First-principles data

1. Li7Pb2 (space group Cmmm), ε_[100] = +1.5%, uniaxial: r2SCAN+rVV10 mean density of states in a window of roughly ±0.4 eV centred on E_F 0.184 states/eV per atom
2. SrScSn2Si2 (space group Amm2): PBEsol mass per unit volume 5.189 g/cm³, ⟨d_NN⟩ 2.886 Å, length of lattice vector a 6.292 Å, unit-cell parameter b 4.245 Å, lattice parameter c 10.21 Å, mean bond length between the Sc site and its 7 nearest neighbours 3.120 Å
3. ditantalum pentoxide (Ta2O5) (space group Cmmm): HSE06@PBE calculated energy band gap 3.99 eV [observed: Ta2O5 (phase not stated): band gap = 4.2 eV (300 K)]
4. Al3P2As (space group P3m1): LDA E_form -0.58 eV/atom
5. Cd3Al (space group P4/mmm): PBE mean atomic volume 21.5 A^3/atom
6. AlPS4 (space group I222): rev-vdW-DF2 mean atomic volume 24.1 A^3/atom [observed: AlPS4 (P222): volume = 23.99 Å³/atom (diffraction)]
7. HfZrSn2Se8, 2D form, -2.4% uniaxial strain along the shortest lattice vector: PET-OMat-S (machine-learned potential) energy relative to the unstrained structure 4.385 meV atom⁻¹, 2D uniaxial stress σ (positive in tension) -1.427 N/m
8. ordered Ge0.375Si0.625 (space group Amm2), -2% (100) biaxial strain: SevenNet-0 (machine-learned potential) lowest Γ-point phonon frequency excluding acoustic modes (imaginary reported as negative) 96.64 cm⁻¹
9. diantimony trisulfide (Sb2S3), 2D form, in-plane ε_xx = ε_yy = +0.75%: PBEsol direction-averaged hole mass m_h (harmonic mean) 2.122 m_0, energy relative to the unstrained structure 0.477 meV atom⁻¹, average in-plane stress σ_2D (+ tensile, − compressive) 0.266 N/m
10. Nb5MoC3N3 (space group P3m1), +0.75% (0001) biaxial strain: PBE mean density of states in a window of roughly ±0.4 eV centred on E_F 0.456 states/eV per atom, energy relative to the unstrained structure 2.306 meV atom⁻¹, average in-plane stress (tensile positive) 4.632 GPa
11. TiTaC2 (space group P4/mmm): PET-OMat-S (machine-learned potential) ΔE relative to the R-3m configuration -4.583 meV atom⁻¹
12. fluorite-type titanium(II) hydride, external pressure of 3 GPa: rev-vdW-DF2 mean density of states in a window of roughly ±0.2 eV centred on E_F 0.570 states/eV per atom, Fermi-surface average of v_F 1.936 10⁵ m/s
13. YPbPI2 (space group P-6m2): r²SCAN (remark: doubtful) direction-averaged hole mass m_h (harmonic mean) 1.262 m_0
14. ordered In0.5Ga0.5P (space group Pmn2_1), -0.75% (001) biaxial strain: HSE06@PBE calculated lowest direct bandgap 1.573 eV [observed: unstrained In0.5Ga0.5P (alloy, F-43m): band gap = 1.9 eV (298 K, direct, random alloy (disordered Ga/In))]
15. HfCrNO (space group R3m): LDA mean density of states in a window of roughly ±0.2 eV centred on E_F 0.427 states/eV per atom, Fermi-surface average of v_F 2.507 10⁵ m/s, near-E_F spin polarization -92.88 %, maximum site-projected spin moment 1.044 μB
16. Ba2ZrTiO6 (space group Fm-3m), starting from the Fm-3m structure: HSE06 calculated lowest direct bandgap 3.857 eV